Simulation summary

| compound | symmetry | case | functional | remark | net magnetization [Bohr magnetons per atom] | measured |
|---|---|---|---|---|---|---|
| PdCo4Pt | P3m1, #156 | - | LDA | - | 1.20 | - |
| AgPd4Mn | P-1, #2 | cell parameters taken from MnPd4Cu | PBEsol | - | 0.00 | - |
| VNiO4 | P2/c, #13 | pressurized to 4.5 GPa | WC | - | 0.17 | - |
| InPd2Np2 | P4/mbm, #127 | - | LDA | not the ground state | 1.51 | - |
| NiCoFePd | Pmmm, #47 | pressurized to 3 GPa | vdW-DF-C09 | doubtful: the run may have ended in a false, metastable or unconverged electronic or spin state | 0.41 | Fe0.25Co0.25Ni0.25Pd0.25 (alloy, Fm-3m) at ambient pressure: saturation moment per atom 1.478 μB (magnetization isotherm at 50 K) |
| ZrRuCo4 | F-43m | +2% biaxial strain in the (001) plane, other dimensions held | r2SCAN | - | 1.29 | - |
| Zn4FeMn | Immm, #71 | strained +3.38% in shear between [100] and [001] | optPBE-vdW | - | 0.84 | - |
| VMnCo4S8 | R3m, #160 | - | PBEsol | doubtful | 0.07 | - |
| Co4Ni2MoNb | Cmmm, #65 | - | PBEsol | - | 0.05 | - |
| Mn2Ru4SiGe | P4/mmm | - | r2SCAN | - | 0.77 | - |
| CoNi6Ga | P4/mmm | - | mBEEF | - | 0.68 | - |
| NiAs-type CrTe | - | - | HSE06 | - | 2.00 | saturation moment per atom 1.2 μB (extrapolated to 0 K) |
| Ru4Fe5Si3 | Imm2, #44 | - | LDA | - | 0.96 | - |
| Co10WCr | Cm, #8 | - | PBEsol | doubtful | 0.78 | - |
| Ni3Pd3Fe2 | Pmmm, #47 | biaxially strained by -2% in the (001) plane | LDA | - | 1.11 | - |
| K2TaRuO6 | Fm-3m | - | MS2 | not the ground state | 0.26 | - |
| Ni2CoFeMn2 | P3m1, #156 | cell parameters taken from Mn2FePtNi2 | PBEsol | - | 2.08 | - |
| Ni2PtMnW2 | P4mm, #99 | biaxially strained by +1.6% in the (100) plane | PBEsol | - | 0.00 | - |
| In4Gd | P21/m, #11 | - | PBEsol+SOC | - | 1.41 | - |
| CoIr3 | C2/m, #12 | parallel magnetic moments | PBEsol+SOC | doubtful | 0.30 | - |
| BiMn2Na3O6 | C2, #5 | biaxially strained by +2.25% in the (001) plane | WC | - | 0.00 | - |
| hexagonal Laves phase Co3Mn2Ge | P63/mmc, #194 | biaxially strained by -1.5% in the (11-20) plane | PBEsol | - | 1.61 | - |
| WVS2Se2 | P-6m2 | - | PBEsol | - | 0.11 | - |
| Al2FeSn4O | P-3m1, #164 | - | LDA | - | 0.22 | - |